First-principles data

When α-BeSO₄ is calculated with revPBE, the E_form is -1.7 eV atom⁻¹. Measurements on it find a formation enthalpy of -2.0818 eV/atom (α, 298 K).
We ran B3LYP on C15 LaPt2 (Fd-3m) and found that its E_form is -1.2 eV atom⁻¹.
When rock-salt MgS (Fm3̄m) is calculated with DFT (r2SCAN), the E_form is -1.7 eV atom⁻¹. In the lab, it shows a formation enthalpy of -351.6 kJ/mol, or -1.822 eV/atom (298 K).
When galena (PbS) is calculated with BEEF-vdW, with its ensemble's spread, the E_form is -0.6 eV atom⁻¹. Experimentally, it has a formation enthalpy of -100.4 kJ/mol (298 K).
When Sr₃Cu₂Sc₂O₅S₂ (I4/mmm) is calculated with revTPSS, the E_form is -2.5 eV atom⁻¹.
When Ba₂B₁₀O₁₇ (P1̄) is calculated with vdW-DF2, the E_form is -2.8 eV atom⁻¹.
When europium iron garnet (Eu₃Fe₅O₁₂) is calculated with revPBE, the E_form is -1.8 eV atom⁻¹.
We ran BLYP on zinc-blende AlP (F-43m) and found that its E_form is -0.9 eV atom⁻¹. In the lab, it shows a formation enthalpy of -39.8 kcal/mol (298 K).
We ran vdW-DF2 on Zn2MoO4(SeO3) (P21) and found that its E_form is -1.7 eV atom⁻¹.
When OsO₄ (C2/c) is calculated with vdW-DF3-opt2, the E_form is -1.1 eV atom⁻¹. In experiments on it, the formation enthalpy is -94.2 kcal/mol, or -0.817 eV/atom (yellow, 298 K).
When zinc-blende InSb is calculated with vdW-DF3-opt2, the E_form is -0.1 eV atom⁻¹. Measurements on it find a formation enthalpy of -0.158 eV/atom (298.15 K).
When CsHoZnTe₃ (Cmcm) is calculated with r2SCANh, the E_form is -1.4 eV atom⁻¹.
When CaWO₄ (I4₁/a) is calculated with PET-OMATPES (a learned potential that was trained on r2SCAN), at its own relaxed structure and not DFT's, the E_form is -2.8 eV atom⁻¹. When CaWO4 (I41/a) is measured, the formation enthalpy is -387 kcal/mol (298 K).
We ran r2SCAN0 on Pb₇Bi₄Se₁₃ (C2/m) and found that its E_form is -0.6 eV atom⁻¹.
We ran DFT (PBEsol) on alpha-MnAs (P6₃/mmc) and found that its E_form is -0.2 eV atom⁻¹. Experimentally, it has a formation enthalpy of -56.9 kJ/mol.
When CrB-type NiB is calculated with DFT (PBE), the E_form is -0.2 eV atom⁻¹. Measurements on NiB (Cmcm) find a formation enthalpy of -46.4 kJ/mol (orthorhombic, 298 K).